Crystal & Space group & System & Functional & Volume [Å³ per atom] & experiment \\
\hline
holmium tantalum oxide HoTa3O6 & P6322 & - & r2SCAN & 12.6 & - \\
Mg2Mn(CN2)3 & C2/m & - & r2SCAN & 11.1 & - \\
erbium molybdenum oxide Er2Mo2O7 & P21 & - & r2SCAN+U & 12.3 & - \\
titanium vanadium oxide TiVO3 & R-3 & - & r2SCAN & 10.3 & - \\
chromium titanium vanadium oxide Cr2TiV2O10 & P21/m & - & r2SCAN+U & 11.2 & - \\
copper tantalum molybdenum oxide CuTaMoO6 & P21212 & non-spin-polarized & r2SCAN & 11.9 & - \\
Ge4WO11 & P-1 & - & r2SCAN & 9.8 & - \\
beta-SrSi2 & I41/amd & - & r2SCAN & 22.8 & volume 22.63 Å³/atom (diffraction) \\
Y2NH2 & P-3m1 & - & r2SCAN+D4 & 12.6 & - \\
niobium vanadium oxide Nb6V3O11 & P-3m1 & - & r2SCAN+U & 11.9 & - \\
B3N3H2 & Pmmn & - & r2SCAN+rVV10 & 9.0 & - \\
Cs4HgGa12Sb6P4 & I-42m & - & r2SCAN & 26.3 & - \\
Bi2Sb2Te3 & R-3m & - & r2SCAN+rVV10 & 33.6 & - \\
CaLa(O2)2F & Cm & - & r2SCAN & 13.2 & - \\
lithium calcium oxide LiCaO & P4/mmm & - & r2SCAN & 15.7 & - \\
MnAg7 & Fm-3m & - & r2SCAN & 17.2 & - \\
Sr2CuO2F2 & I4/mmm & - & r2SCAN+U & 14.4 & - \\
mercury cadmium telluride HgCd2Te3 & Cmc21 & - & r2SCAN+rVV10 & 34.7 & - \\
Mg6B11N2 & R-3m & - & r2SCAN & 9.9 & - \\
CaY2Au6 intermetallic & I4/mmm & - & r2SCAN & 20.9 & - \\
WIr2 & Cmcm & - & r2SCAN & 14.6 & - \\
Ti2CoCu intermetallic & Fm-3m & - & r2SCAN & 13.9 & - \\
Th3RuAsO5 & P4/nmm & - & r2SCAN & 15.6 & - \\
Ba6Pt2TlBi intermetallic & Amm2 & - & r2SCAN+rVV10 & 40.4 & - \\